Calculated properties

| Crystal | Symmetry | System | Theory | Result | lab value |
|---|---|---|---|---|---|
| BaSeO3 | R3m | - | r²SCAN | formation energy -1.98 eV per atom | BaSeO3 (P21/m): formation enthalpy = -1041 kJ/mol |
| Th₂ScH₆ | Immm | - | r²SCAN | atomic volume 12.2 Å^3/atom | - |
| TlCl (thallium chloride) | Cmmm | - | Meep, on r2SCAN with the gap of HSE06 | wire-grid PER at 193 nm 31.7 dB; WGP transmittance at 193 nm 27 % | - |
| W₆OsPt | Pm3̄ | - | r²SCAN | modulus of rigidity (G) 122 GPa; Young's modulus 326 GPa | - |
| Si₃Te₂O₁₂ (0001) | R3̄ | - | r²SCAN | VBM depth below vacuum 7.39 eV | - |
| Y4CdMo3O16 | P2/c | - | r²SCAN | K_0 99 GPa | - |
| CrGeTaN₄ | P4₁22 | - | r²SCAN | modulus of rigidity (G) 144 GPa; Young's modulus 362 GPa | - |
| Th₃PaC₄ | C2/m | - | PBEsol | magnetic moment per atom 0.00 Bohr magnetons per atom | - |
| In4S5 | R-3m | - | r2SCAN+rVV10, from the optical spectrum | Drude plasma energy ħω_p 3.74 eV | - |
| ScIn₂Ga₃O₉ | P6₃cm | - | r²SCAN | modulus of rigidity (G) 81 GPa; Young's modulus 212 GPa | - |
| Sr2Ir3O8 | C2/m | - | r²SCAN | modulus of rigidity (G) 41 GPa; Young's modulus 111 GPa | - |
| Zn₃Sn₂Te₅ | Cm | - | r2SCAN+rVV10 | formation energy -0.34 eV per atom | - |
| BaSnGeSbAs | R3m | - | AMSET without the carriers' screening of phonons (r2SCAN's bands fitted to HSE06's, with spin-orbit coupling) | relative contribution of polar optical phonons to electron scattering in the pure crystal at room temperature 90 %; thermoelectric power factor (PF) anisotropy ratio, best/worst axis, with electron doping optimised for the best axis (AMSET, T = 300 K) 11.3; AMSET-calculated best-axis power factor (PF) at room temperature, maximized over electron concentration 26.6 μW/(cm K²); n-type electrical conductivity from AMSET at a carrier density of 10¹⁹ cm⁻³ and T = 300 K 688 S/cm; AMSET-calculated mobility at room temperature for an electron concentration of 10¹⁹ cm⁻³ 421 cm² V⁻¹ s⁻¹ | - |
| Ruddlesden-Popper Sr₃Hf₂O₇ | Cmc2₁ | - | r²SCAN | magnetic moment per atom 0.00 Bohr magnetons per atom | - |
| B₂AsP | P4̄m2 | temperature: 300 | r2SCAN+rVV10 | maximum directional lattice thermal conductivity at room temperature from the Boltzmann transport equation with r2SCAN 445.92 W/(m·K); mean κ_lat at room temperature with no phonon–isotope scattering (r2SCAN phonon BTE) 439.90 W/(m·K); four-phonon scattering fraction for heat-carrying modes at room temperature from the Boltzmann transport equation with r2SCAN 4.4 %; Λ_50 at room temperature (phonon BTE, r2SCAN) 720.3 nm; lattice thermal conductivity κ_a at room temperature from r2SCAN BTE calculations 445.92 W/(m·K); r2SCAN lattice thermal conductivity κ_L in the b direction at room temperature from the phonon Boltzmann equation 445.92 W/(m·K) | - |
| Rb₅Li₈Mg₆H₈F₁₇ | Cmmm | - | r2SCAN+rVV10 | density 3.23 g/cm³; ΔE vs. competing phases 21 meV/atom; cohesion energy 3.87 eV per atom | - |
| Cu₄B₉Se₉ (1 1 1) | P1̄ | - | r²SCAN | γ_surf 0.10 J m-2 | - |
| CuCdAuSiTe4 | P222 | - | HSE06+D3 | magnetic moment per atom 0.00 Bohr magnetons per atom | - |
| Pd4Zn2As | P4/mmm | (112) surface | r²SCAN | work function 4.77 eV | - |
| AgIr₂S₄ | C2/m | - | HSE06 | magnetic moment per atom 0.00 Bohr magnetons per atom | - |
| tetragonal arsenic pentoxide | - | - | r²SCAN | formation energy -1.19 eV per atom | As2O5 (P212121): formation enthalpy = -924.9 kJ/mol |
| Zr₂Ru₆B | Fm3̄m | - | PBEsol | formation energy -0.35 eV per atom | - |
| NaAuAl2Se4 | I41/acd | temperature: 300 | Boltzmann equation in PET-MAD, on a structure that the potential relaxed and DFT didn't | average lattice thermal conductivity at room temperature from the Boltzmann transport equation with a machine-learned potential 0.52 W/(m·K); lattice contribution to the thermal conductivity at room temperature, maximum over all directions (Boltzmann transport, machine-learnt potential) 0.54 W/(m·K); smallest eigenvalue of κ_lat (ML potential, phonon BTE, T = 300 K) 0.52 W/(m·K); lattice thermal conductivity anisotropy ratio κ_max/κ_min at room temperature (BTE, machine-learned potential) 1.05; isotropic average of κ_l at room temperature in the absence of isotopic disorder (MLFF-based Boltzmann transport calculation) 0.53 W/(m·K); average phonon broadening relative to mode frequency at room temperature from the BTE with a machine-learning force field 4.74 % | - |
| ScTiV₂ | Fm3̄m | - | PBEsol | K_0 105 GPa | - |